Simulation summary

With PBE+D3, we obtain for La4S3Se3 in Pmc21 (remark: doubtful: it includes the strain energy of another functional's geometry) a formation energy per atom of -2.2 eV per atom.

Calculations on Sb4S3Te3 in Cm with PBE+D3(BJ) yield a formation energy per atom of -0.2 eV per atom.

Calculations on monoclinic Cd6Te4SSe in Cm, No. 8 with DFT (PBE) (remark: doubtful: it includes the strain energy of another functional's geometry) yield a formation energy per atom of -0.5 eV per atom.

Calculations on monoclinic LaYTa2O8 in C2, No. 5 with MACE-MPA-0 (machine-learned potential) yield a formation energy per atom of -3.4 eV per atom.

Calculations on a two-dimensional (2D) nanosheet of In3Sb3SeS5Te3 with DFT (LDA) (remark: doubtful: it includes the strain energy of another functional's geometry) yield a formation energy per atom of -0.3 eV per atom.

Calculations on monoclinic Sn4Ge3 in C2/m, No. 12 with optB88-vdW (remark: doubtful: it includes the strain energy of another functional's geometry) yield a formation energy per atom of 0.2 eV per atom.

Calculations on rhombohedral MgZn4SSe4 in R3m, No. 160 with DFT (r2SCAN) (remark: doubtful: it includes the strain energy of another functional's geometry) yield a formation energy per atom of -1.0 eV per atom.

With DFT (PBEsol), we obtain for Cs6Cl5Br in Cmmm a formation energy per atom of -2.0 eV per atom.

Calculations on MnRuAs in P-62m with PBE+rVV10L (remark: doubtful: it includes the strain energy of another functional's geometry) yield a formation energy per atom of -0.2 eV per atom.

With rVV10, we obtain for trigonal Sc2Ge2Se2S3 in P3m1, No. 156 a formation energy per atom of -1.2 eV per atom.

Calculations on tetragonal GeHfSn2O8 in P-4m2, No. 115 with revTPSS (remark: doubtful: it includes the strain energy of another functional's geometry) yield a formation energy per atom of -1.8 eV per atom.

With DFT (PBE), we obtain for ZrSiC2 in R3m a formation energy per atom of 0.0 eV per atom.

Calculations on cubic SnSi3C4 in P-43m, No. 215 with DFT (r2SCAN) yield a formation energy per atom of 0.0 eV per atom.

Calculations on orthorhombic ZrTiGe2O8 in Immm, No. 71 with DFT (r2SCAN) yield a formation energy per atom of -2.6 eV per atom.

With DFT (PBEsol), we obtain for GaAlNP in P3m1 a formation energy per atom of -0.5 eV per atom.

Calculations on monoclinic InGa3AlPAs4 in Cm, No. 8 with LAK (remark: doubtful: it includes the strain energy of another functional's geometry) yield a formation energy per atom of -0.5 eV per atom.

With LAK, we obtain for orthorhombic W2MoS6O3 in Cmmm, No. 65 (remark: doubtful: it includes the strain energy of another functional's geometry) a formation energy per atom of -0.8 eV per atom.

Calculations on monoclinic CsVAs2Te7 in C2, No. 5 with PET-OMat-S (machine-learned potential) yield a formation energy per atom of -0.2 eV per atom.

In experiments on Li2Si2O5 (Ccc2), the formation enthalpy is -602.5 kcal/mol, or -2.903 eV/atom (298 K, crystalline, from the elements). Calculations on orthorhombic lithium disilicate in Ccc2, No. 37 with AM05 (remark: doubtful: it includes the strain energy of another functional's geometry) yield a formation energy per atom of -2.6 eV per atom.

Calculations on monoclinic Al3InP2As2 in Pm, No. 6 with PET-OMat-S+D3(BJ) (machine-learned potential) yield a formation energy per atom of -0.4 eV per atom.

As measured, Si3N4 (P31c) has a formation enthalpy of -828.7 kJ/mol, or -1.227 eV/atom (powder, 298.15 K, fluorine combustion calorimetry). Calculations on alpha-silicon nitride in P31c, No. 159 with DFT (PBE) (remark: doubtful: it includes the strain energy of another functional's geometry) yield a formation energy per atom of -1.0 eV per atom.

As measured, Na2Te (Fm-3m) has a formation enthalpy of -84 kcal/mol (298 K). With DFT (PBEsol), we obtain for cubic sodium telluride in Fm-3m, No. 225 a formation energy per atom of -0.9 eV per atom.

With DFT (PBEsol), we obtain for cubic Ti3Co in Pm-3m, No. 221 a formation energy per atom of 0.0 eV per atom.

Calculations on Pt2SiGe in Pmc21 with PET-OMAD-S (machine-learned potential) yield a formation energy per atom of -0.6 eV per atom.